Computed values

[r2SCAN] Au1 Hf1 Mg1 Pd1 [F-43m, cubic]: volume = 17.7 Å³/atom
[r2SCAN+rVV10] I1 N1 U1 [P4/nmm, tetragonal]: volume = 24.0 Å³/atom [lab value: volume = 24.43 Å³/atom (diffraction)]
[r2SCAN+rVV10] La5 Pt1 Sb2 [Pbam, orthorhombic]: volume = 31.6 Å³/atom
[r2SCAN+rVV10] Ba3Pd4Sb4 [C2/m]: volume = 27.1 Å³/atom
[r2SCAN] C1 Cs1 N2 Rb1 [Cm, monoclinic]: volume = 22.6 Å³/atom
[r2SCAN] Hf1 Ru5 Ti4 [P4/mmm, tetragonal]: volume = 14.9 Å³/atom
[r2SCAN] Ga1 In2 La3 [P-3m1, trigonal]: volume = 29.6 Å³/atom
[r2SCAN] Nb2 Sb1 Ta1 [P4_2/mmc, tetragonal]: volume = 18.4 Å³/atom
[r2SCAN+rVV10] Ce1 Cl12 Cs2 Mg3 [R-3m, rhombohedral]: volume = 31.6 Å³/atom
[r2SCAN+rVV10] Na2AgPuBr8 [P2/m]: volume = 30.4 Å³/atom
[r2SCAN] beta-Au7Ga2: volume = 17.2 Å³/atom [lab value: volume = 16.75 Å³/atom (diffraction)]
[r2SCAN+rVV10] C13H12O2 [P-1, triclinic]: volume = 8.9 Å³/atom
[r2SCAN] Cu1 Hf1 Se3 Tl1 [Cmcm, orthorhombic]: volume = 23.9 Å³/atom
[r2SCAN] Pd9 Zn1 Zr2 [P4/mmm, tetragonal]: volume = 15.6 Å³/atom
[r2SCAN] Mo1 Ta3 W6 [P2_1/m, monoclinic]: volume = 16.4 Å³/atom
[r2SCAN] Ba2 Ge2 Zn1 [C2/m, monoclinic]: volume = 28.4 Å³/atom